Computed values

crystal  space group  case  experiment  functional  remark  result
AlVSiBO6  P21/c, No. 14  -  -  r2SCAN+U  -  bulk modulus 204 GPa
SrBeScBO5  Cm, No. 8  -  -  r2SCAN  -  energy of formation -3.1 eV/atom
Fe5S8  P2, No. 3  -  -  r2SCAN+rVV10  -  density 4.12 g/cm³; cohesive energy 4.17 eV/atom; states at Fermi level 0.487 per eV per atom
Sc2Ag3Sb3  R3c  -  -  r2SCAN  -  energy of formation -0.5 eV/atom
ScMo(BO3)2  C2/c, No. 15  -  -  r2SCAN  -  volume 10 Å³/atom
KBa3Sr4Ta2V6O24  R-3m  -  -  r2SCAN  -  lead of parallel spins over the best other order 22 meV per magnetic atom
K2TlBi2F10  P21/c, No. 14  -  -  HSE06  -  calculated least direct gap 2.63 eV
MgMnO3  R-3, No. 148  -  ordered moment = 2.527 μB (for Mn, 3 K, powder neutron diffraction)  r2SCAN+U  -  largest atomic moment 2.64 μB; magnetisation 0.72 T; lead of parallel spins over the best other order 2 meV per magnetic atom
CoAlCrBSe6  R3, No. 146  -  -  r2SCAN+rVV10  -  energy of formation -0.6 eV/atom
Mn4Ni3Cu8Au  P4/mmm, No. 123  double counting: fixed, kelvin: 600  -  r2SCAN+DMFT at 600 K with a fixed double counting, paramagnetic  -  paramagnet's gap by DMFT 0.0 eV; paramagnet's largest lasting local moment along one axis by DMFT 3.50 μB; largest instantaneous local moment along one axis by DMFT 3.64 μB
Mg2ZnSeS2  Cmc21, No. 36  -  -  r2SCAN  -  calculated band gap 3.4 eV
Mg3TeO5  P-1  -  -  the learned potential PET-MAD, at its own relaxed structure and not DFT's  -  volume in a learned potential, at its own relaxed structure 12.36 Å³ per atom; formation energy in a learned potential, at its own relaxed structures -2.289 eV per atom; energy above rivals in a learned potential, at its own relaxed structures 94 meV per atom
La2NbAg  P-1  -  -  r2SCAN  the magnetic order is undecided  largest atomic moment 0.30 μB; magnetisation 0.12 T; size of the spin polarisation at Fermi level 9 %; lead of parallel spins over the best other order 0.0 meV per magnetic atom
TaTcO4  I41md, No. 109  -  -  HSE06  -  calculated band gap 2.0 eV
MgVSiO4  P4122, No. 91  (001) facet  -  r2SCAN  may be polar  surface energy 1.7 J/m2
lithium aluminum chloride  P21/c, No. 14  -  -  PBE0  -  calculated least direct gap 7.82 eV; density 1.63 g/cm³; energy above competing phases -39 meV/atom
YNiCoO4  P21/m, No. 11  -  -  r2SCAN+U  -  net moment 0.0 μB/atom
CdSbAs  I212121, No. 24  -  -  HSE06+D3  -  calculated least direct gap 1.34 eV; density 6.53 g/cm³
InVF6  R-3, No. 148  (11-20) facet  -  r2SCAN  -  surface energy 0.8 J/m2
Ra4BaThNb2O12  C2/m  no spin  -  HSE06  -  volume 17 Å³/atom
W4Si  I4/m, No. 87  (310) facet  -  r2SCAN  -  surface energy 3.0 J/m2
Fe4C  Cmmm, No. 65  -  -  r2SCAN  -  energy of formation 0.1 eV/atom
OsSb2O6  P-1  -  -  r2SCAN  -  largest atomic moment 1.00 μB; magnetisation 0.00 T
Mg2Mn2C3  C2/m, No. 12  -  -  r2SCAN  -  shear modulus 68 GPa; Young's modulus 173 GPa